Calculated properties

Crystal & Space group & Case & Theory & Result & measured \\
\hline
trigonal CdInPS & P3m1 & temperature: 300 & Boltzmann equation in PET-MAD, on a structure that the potential relaxed and DFT didn't & share of the lattice thermal conductivity that is tunnelling between modes at 300 K by the Boltzmann equation in a learned potential 0.13 %; share of the heat-carrying phonons' scattering that is by four-phonon collisions at 300 K by the Boltzmann equation in a learned potential 24.0 %; free path beyond which half of the heat is carried at 300 K by the Boltzmann equation in a learned potential 224.7 nm; lattice thermal conductivity along a at 300 K by the Boltzmann equation in a learned potential 18.12 W/(m K); lattice thermal conductivity along b at 300 K by the Boltzmann equation in a learned potential 18.12 W/(m K); lattice thermal conductivity along c at 300 K by the Boltzmann equation in a learned potential 17.74 W/(m K) & - \\
orthorhombic BaB$_2$C$_{16}$ & Cmmm & - & r²SCAN & density 2.22 g/cm³; energy above competing phases 12 meV/atom; cohesive energy 7.28 eV/atom; states at Fermi level 0.00 per eV per atom & - \\
hexagonal ordered W$_{0.25}$Mo$_{0.75}$Se$_2$ & P$\bar{6}$m2 & - & r2SCAN+rVV10 & formation energy -0.7 eV/atom & - \\
tetragonal MoOF$_4$ & P4/n & - & G0W0 with spin-orbit coupling & computed band gap 7.3 eV & - \\
orthorhombic ordered LuI$_{0.5}$Br$_{2.5}$ & Fdd2 & - & r²SCAN & bulk modulus 11 GPa & - \\
orthorhombic Mg$_2$NiO$_3$ & Immm & - & r2SCAN+U & density 4.66 g/cm³; energy above competing phases 3 meV/atom & - \\
rhombohedral perovskite LaAlO$_3$ & - & - & r²SCAN & bulk modulus 201 GPa & bulk modulus = 177 GPa (rhombohedral perovskite, XRD) \\
hexagonal ordered Hf$_{0.5}$Zr$_{0.5}$Se & P$\bar{6}$m2 & - & r²SCAN & bulk modulus 131 GPa & - \\